First-principles data

HfNbCN (R3m), uniaxially strained by +3% along [11̄00] by r²SCAN -> unit-cell parameter a 3.250 angstrom, unit-cell edge length c 15.57 angstrom, density ρ 10.59 g/cm3, nearest-neighbor distance averaged over all atoms 2.242 angstrom, minimum first-shell distance around N 2.268 angstrom, longest N bond length in the first coordination shell 2.330 angstrom
SnS₂ (Fd3̄m) by DFT-LDA -> unit-cell parameter a 10.25 angstrom, density ρ 4.516 g/cm3, nearest-neighbor distance averaged over all atoms 2.555 angstrom; vs experiment: SnS2 (berndtite (beta), P-3m1): density 4.46 g/cm³
PbB₂GeO₆ (R3̄) by GGA-PBEsol -> unit-cell parameter a 4.805 angstrom, unit-cell edge length c 16.54 angstrom, density ρ 5.987 g/cm3, nearest-neighbor distance averaged over all atoms 1.550 angstrom
Sn₂VMn₃O₈ (C2/m) by PBE+U -> unit-cell parameter a 20.55 angstrom, unit cell dimension b 6.609 angstrom, unit-cell edge length c 5.480 angstrom, conventional unit cell angle β 100.8 °
LaAsTe (Pnma) by r²SCAN -> unit-cell parameter a 7.934 angstrom, unit cell dimension b 4.199 angstrom, unit-cell edge length c 10.40 angstrom, density ρ 6.545 g/cm3, nearest-neighbor distance averaged over all atoms 3.008 angstrom, minimum first-shell distance around La 3.131 angstrom; vs experiment: a = 7.835, b = 4.172, c = 10.299 Å (153 K, on the paper's own axes)
AgSn2 (P6/mmm) by GGA-PBE -> unit-cell parameter a 5.300 angstrom, unit-cell edge length c 3.067 angstrom, density ρ 7.683 g/cm3, nearest-neighbor distance averaged over all atoms 3.063 angstrom, minimum first-shell distance around Sn 3.060 angstrom, longest Sn bond length in the first coordination shell 3.423 angstrom
WSSe (P3̄m1), under biaxial strain of -1.5% in the (0001) plane by PBE+D3(BJ) -> unit-cell parameter a 3.168 angstrom, unit-cell edge length c 12.54 angstrom, density ρ 8.989 g/cm3, nearest-neighbor distance averaged over all atoms 2.443 angstrom, minimum first-shell distance around W 2.403 angstrom, longest W bond length in the first coordination shell 2.524 angstrom
AlB₃N₄ (Imm2) by PBE+D3(BJ) -> unit-cell parameter a 2.640 angstrom, unit cell dimension b 12.68 angstrom, unit-cell edge length c 4.709 angstrom, density ρ 2.432 g/cm3, nearest-neighbor distance averaged over all atoms 1.500 angstrom
Ba₃WO₆ (Fm3̄m) by r²SCAN -> unit-cell parameter a 8.860 angstrom, density ρ 6.608 g/cm3, nearest-neighbor distance averaged over all atoms 2.228 angstrom
Pb₃CdSeTe₃ (Pmmm), uniaxially strained by -2.4% along [010] by GGA-PBEsol -> unit-cell parameter a 4.422 angstrom, unit cell dimension b 6.154 angstrom, density ρ 8.293 g/cm3, nearest-neighbor distance averaged over all atoms 3.042 angstrom, minimum first-shell distance around Pb 3.048 angstrom, longest Pb bond length in the first coordination shell 3.229 angstrom
wurtzite GaN (P6₃mc) by GGA-PBEsol -> unit-cell parameter a 3.182 angstrom, unit-cell edge length c 5.184 angstrom, density ρ 6.117 g/cm3, nearest-neighbor distance averaged over all atoms 1.945 angstrom, shortest Ga–X distance (X any atom) 1.945 angstrom; vs experiment: a = 3.189, c = 5.186 Å (hexagonal), density 6.15 g/cm³ (wurtzite)
W3MoSe4Te4 (P3m1), -1% biaxial strain in the (0001) plane by rev-vdW-DF2 -> unit-cell parameter a 3.385 angstrom, unit-cell edge length c 27.43 angstrom, density ρ 8.993 g/cm3, nearest-neighbor distance averaged over all atoms 2.619 angstrom, minimum first-shell distance around Se 2.542 angstrom, longest Se bond length in the first coordination shell 2.557 angstrom
BaSrTi2O6 (Fm-3m) by DFT-LDA -> unit-cell parameter a 7.818 angstrom, density ρ 5.791 g/cm3, nearest-neighbor distance averaged over all atoms 2.116 angstrom
Mg₂HfSiO₆ (R3), uniaxially strained by -1.2% along [0001] by GGA-PBE -> unit-cell parameter a 5.100 angstrom, unit-cell edge length c 13.51 angstrom, density ρ 5.750 g/cm3, nearest-neighbor distance averaged over all atoms 1.892 angstrom, minimum first-shell distance around O 1.788 angstrom, longest O bond length in the first coordination shell 2.169 angstrom
Cs2PbSnCl6 (P4/mmm) by GGA-PBEsol -> unit-cell parameter a 5.577 angstrom, unit-cell edge length c 11.14 angstrom, density ρ 3.854 g/cm3, nearest-neighbor distance averaged over all atoms 3.001 angstrom, minimum first-shell distance around Cs 3.910 angstrom, longest Cs bond length in the first coordination shell 3.973 angstrom
InGa₂N₃ (P6₃mc), uniaxially strained by +1% along [112̄0] by r²SCAN -> unit-cell parameter a 3.303 angstrom, unit-cell edge length c 16.22 angstrom, density ρ 6.378 g/cm3, nearest-neighbor distance averaged over all atoms 1.975 angstrom, minimum first-shell distance around Ga 1.928 angstrom, longest Ga bond length in the first coordination shell 2.010 angstrom
NbW₂MoSe₈ (Imm2), P = 4.5 GPa by PBE+D3(BJ) -> unit-cell parameter a 3.268 angstrom, unit cell dimension b 24.28 angstrom, unit-cell edge length c 5.664 angstrom, density ρ 8.779 g/cm3, nearest-neighbor distance averaged over all atoms 2.524 angstrom, minimum first-shell distance around Nb 2.545 angstrom
In₃GaAs₄ (Amm2), P = 2 GPa by GGA-PBE -> unit-cell parameter a 4.246 angstrom, unit cell dimension b 8.506 angstrom, unit-cell edge length c 12.03 angstrom, density ρ 5.458 g/cm3, nearest-neighbor distance averaged over all atoms 2.559 angstrom, minimum first-shell distance around In 2.609 angstrom
NbRuN₂ (P6̄), P = 6 GPa by GGA-PBEsol -> unit-cell parameter a 5.080 angstrom, unit-cell edge length c 5.679 angstrom, density ρ 8.712 g/cm3, nearest-neighbor distance averaged over all atoms 2.002 angstrom, minimum first-shell distance around Nb 2.115 angstrom, longest Nb bond length in the first coordination shell 2.141 angstrom
LaYTi₂O₆ (Fm3̄m) by GGA-PBEsol -> unit-cell parameter a 7.752 angstrom, density ρ 5.981 g/cm3, nearest-neighbor distance averaged over all atoms 2.099 angstrom
PtNiSi2 (Pmn21) by GGA-PBE -> unit-cell parameter a 3.516 angstrom, unit cell dimension b 5.405 angstrom, unit-cell edge length c 5.844 angstrom, density ρ 9.268 g/cm3, nearest-neighbor distance averaged over all atoms 2.367 angstrom, minimum first-shell distance around Pt 2.362 angstrom
Mg₄ZnO₅ (R3̄m), under biaxial strain of +3% in the (101̄0) plane by GGA-PBE -> unit-cell parameter a 3.010 angstrom, unit-cell edge length c 38.05 angstrom, density ρ 3.964 g/cm3, nearest-neighbor distance averaged over all atoms 2.111 angstrom, minimum first-shell distance around Zn 2.101 angstrom, longest Zn bond length in the first coordination shell 2.247 angstrom
WS2 (P63/mmc), -3% biaxial strain in the (0001) plane by PBE+D3(BJ) -> unit-cell parameter a 3.059 angstrom, unit-cell edge length c 12.26 angstrom, density ρ 8.292 g/cm3, nearest-neighbor distance averaged over all atoms 2.390 angstrom, minimum first-shell distance around S 2.390 angstrom, longest S bond length in the first coordination shell 2.390 angstrom; vs experiment: unstrained WS2 (hexagonal, P63/mmc): density 7.5 g/cm³ (298 K); unstrained WS2 (tungstenite, P63/mmc): a = 3.18 Å
dolomite CaMgC₂O₆ by GGA-PBEsol -> unit-cell parameter a 4.818 angstrom, unit-cell edge length c 15.85 angstrom, density ρ 2.882 g/cm3, nearest-neighbor distance averaged over all atoms 1.480 angstrom; vs experiment: a = 4.814, c = 16.033 Å (polycrystal, powder X-ray diffraction), density 2860 kg/m³ (dolomite, 300 K)
CsO (Immm) by GGA-PBEsol -> unit-cell parameter a 4.289 angstrom, unit cell dimension b 6.360 angstrom, unit-cell edge length c 7.446 angstrom, density ρ 4.870 g/cm3, nearest-neighbor distance averaged over all atoms 2.205 angstrom, minimum first-shell distance around Cs 2.916 angstrom; vs experiment: a = 4.322 Å (experimental cell quoted beside DFT, on the paper's own axes), density 4.74 g/cm³ (powder, X-ray density)
Li₄TeO₅ (P1̄), under biaxial strain of -3% in the (010) plane by GGA-PBEsol -> unit-cell parameter a 4.957 angstrom, unit cell dimension b 5.255 angstrom, unit-cell edge length c 7.533 angstrom, density ρ 4.421 g/cm3, nearest-neighbor distance averaged over all atoms 1.945 angstrom, minimum first-shell distance around Li 1.965 angstrom; vs experiment: Li4TeO5 (P-1): a = 5.175, b = 7.749, c = 5.098 Å (diffraction, on the paper's own axes)
CuGaSeTe (I2₁2₁2₁), under biaxial strain of +1% in the (001) plane by DFT-LDA -> unit-cell parameter a 5.774 angstrom, unit cell dimension b 5.784 angstrom, unit-cell edge length c 11.25 angstrom, density ρ 6.007 g/cm3, nearest-neighbor distance averaged over all atoms 2.432 angstrom, minimum first-shell distance around Se 2.384 angstrom
B1 YAs by GGA-PBEsol -> unit-cell parameter a 5.746 angstrom, density ρ 5.737 g/cm3, nearest-neighbor distance averaged over all atoms 2.873 angstrom, minimum first-shell distance around As 2.873 angstrom, longest As bond length in the first coordination shell 2.873 angstrom; vs experiment: a = 5.786 Å (NaCl type), density 5.59 g/cm³ (298 K)
PdTe₂ (Pa3̄), P = 1 GPa by GGA-PBEsol -> unit-cell parameter a 6.552 angstrom, density ρ 8.539 g/cm3, nearest-neighbor distance averaged over all atoms 2.706 angstrom, shortest Pd–X distance (X any atom) 2.706 angstrom; vs experiment: PdTe2 (CdI2 type, P-3m1) at ambient pressure: density 8.29 g/cm³ (polycrystal)
Li₄NbO₄ (I4/m) by GGA-PBEsol -> unit-cell parameter a 7.613 angstrom, unit-cell edge length c 3.264 angstrom, density ρ 3.242 g/cm3, nearest-neighbor distance averaged over all atoms 1.921 angstrom
RuCoPtSi6 (I4mm) by GGA-PBEsol -> unit-cell parameter a 3.835 angstrom, unit-cell edge length c 17.65 angstrom, density ρ 6.698 g/cm3, nearest-neighbor distance averaged over all atoms 2.368 angstrom
TiSi₂C₃ (P3m1) by GGA-PBEsol -> unit-cell parameter a 2.813 angstrom, unit-cell edge length c 9.351 angstrom, density ρ 3.631 g/cm3, nearest-neighbor distance averaged over all atoms 1.844 angstrom